{"formula": "Ca₃CdNb₂O₉", "sg": "P3̄m1, no. 164", "xc": "AM05", "me* [m₀]": 0.73}
{"formula": "4Hb-TaSe₂", "sg": "P6₃/mmc, no. 194", "case": "uniaxial [112̄0] strain of -2.4%", "xc": "MS0", "density of states N(E) averaged over approximately EF ± 0.4 eV [states/eV per atom]": 0.521}
{"formula": "CsKBa₂Sb₂", "sg": "P6̄m2, no. 187", "xc": "SevenNet-l3i5 (machine-learned potential)", "cell volume per atom [Å3/atom]": 41.2}
{"formula": "CuMoO₄", "sg": "Cmcm, no. 63", "measured": "CuMoO4 (P-1): volume = 11.13 Å³/atom (diffraction)", "xc": "PET-OMat-S (machine-learned potential)", "cell volume per atom [Å3/atom]": 13.5}
{"formula": "Pb₂Mg₆Se₇S", "sg": "Cm, no. 8", "xc": "r2SCAN", "cell volume per atom [Å3/atom]": 22.5}
{"formula": "alpha-PbO2-type SiO₂", "measured": "SiO2 (P42/mnm): optical gap = 8.75 eV (single crystal, 290 K, optical absorption threshold)", "xc": "GW (G0W0@r2SCAN)", "calculated direct gap Eg,dir [eV]": 9.089}
{"formula": "La3YSc2O9", "sg": "P3m1", "xc": "HSEsol", "calculated direct gap Eg,dir [eV]": 4.994}
{"formula": "In3AlSb4", "sg": "P-1", "case": "C2/m order with 42% unlike pairs", "xc": "PBEsol", "density of states N(E) averaged over approximately EF ± 0.4 eV [states/eV per atom]": 0.564}
{"formula": "Ru₂CoNiSi₄", "sg": "Cmmm, no. 65", "case": "ε_biax = +0.5% in the (010) plane", "xc": "r2SCAN", "cell volume per atom [Å3/atom]": 11.7}
{"formula": "Ti2ZrSe5Te", "sg": "P3m1", "case": "+3% biaxial strain in the (0001) plane", "xc": "rev-vdW-DF2", "remark": "doubtful: the average over energy may be far from the value at the Fermi level itself, and can even change the other way", "density of states N(E) averaged over approximately EF ± 0.2 eV [states/eV per atom]": 0.312}
{"formula": "YB₆", "sg": "Pm3̄m, no. 221", "measured": "Debye temperature = 706 K (CaB6-type cubic, single crystal, calorimetric, low-temperature specific heat)", "xc": "PBEsol", "elastic-constant Debye temperature TD [K]": 731.3}
{"formula": "Mg₂TeCl₂", "sg": "P3̄m1, no. 164", "xc": "rev-vdW-DF2", "cell volume per atom [Å3/atom]": 24.3}
{"formula": "MoP₂", "sg": "Cmc2₁, no. 36", "xc": "r2SCAN", "density of states N(E) averaged over approximately EF ± 0.2 eV [states/eV per atom]": 0.159}
{"formula": "Sc₄In₃N₇", "sg": "I4/mmm, no. 139", "case": "+1% (001) biaxial strain, out-of-plane dimension fixed", "xc": "r2SCAN", "orientationally averaged effective hole mass (harmonic average) [m₀]": 0.517, "ΔE vs. the undeformed cell [meV/atom]": 3.043, "average in-plane stress (tensile positive) [GPa]": 4.403}
{"formula": "MnB₂", "sg": "P6/mmm, no. 191", "case": "with the lattice vectors of NbB₂", "measured": "unstrained MnB2 (P6/mmm): ordered moment = 2.6 μB (powder, for Mn, neutron diffraction)", "xc": "WC", "density of states N(E) averaged over approximately EF ± 0.2 eV [states/eV per atom]": 0.524, "mean Fermi speed [10⁵ m/s]": 2.839, "degree of spin polarisation around EF [%]": 43.76, "maximum spin magnetic moment on a single atom [Bohr magnetons]": 2.945}
{"formula": "ZrTa₃C₄", "sg": "C2/m, no. 12", "case": "uniaxial [100] strain of +0.8%", "xc": "r2SCAN", "d_max from Zr to its first coordination shell [Å]": 2.312, "mean transverse normal strain [%]": -0.196}
{"formula": "AgAlSTe", "sg": "C2, no. 5", "case": "I212121 ordered phase", "xc": "PBEsol", "cell volume per atom [Å3/atom]": 24.9}
{"formula": "Ba2SrO3", "sg": "Immm", "case": "Immm order", "xc": "HSE06", "calculated bandgap energy [eV]": 3.56}
{"formula": "C6H11NO2", "sg": "P-1", "case": "+0.5% uniaxial strain along [010]", "xc": "rVV10", "remark": "doubtful: the cell isn't fully relaxed", "me* [m₀]": 2.68}
{"formula": "AgAlS₂", "sg": "Amm2, no. 38", "measured": "AgAlS2 (chalcopyrite, I-42d): band gap = 3.13 eV", "xc": "HSE06", "calculated bandgap energy [eV]": 0.79}
{"formula": "Sc3Ir2Ag3", "sg": "P-62m", "xc": "r2SCAN", "density of states N(E) averaged over approximately EF ± 0.2 eV [states/eV per atom]": 0.434, "G_Hill [GPa]": 45.52, "Hill-averaged Young's modulus [GPa]": 120.5, "C11 [GPa]": 182.5, "C12 [GPa]": 91.71, "C13 [GPa]": 81.66}
{"formula": "RbCrS₂O₈", "sg": "P3̄, no. 147", "case": "+3.6% [0001]/[11̄00] shear strain", "measured": "unstrained RbCrS2O8 (P-3): saturation moment per atom = 0.25 μB (powder, 1.8 K, magnetisation against field)", "xc": "PBEsol+SOC", "net magnetization [Bohr magnetons per atom]": 0.25}
{"formula": "C₂₆H₁₆O₂", "sg": "P2₁/c, no. 14", "xc": "rVV10", "remark": "doubtful: the cell isn't fully relaxed", "orientationally averaged effective hole mass (harmonic average) [m₀]": 1.772}
{"formula": "GeBr4", "sg": "I-42m", "case": "at 3 GPa", "xc": "HSE06+D3", "remark": "doubtful", "orientationally averaged effective hole mass (harmonic average) [m₀]": 0.854}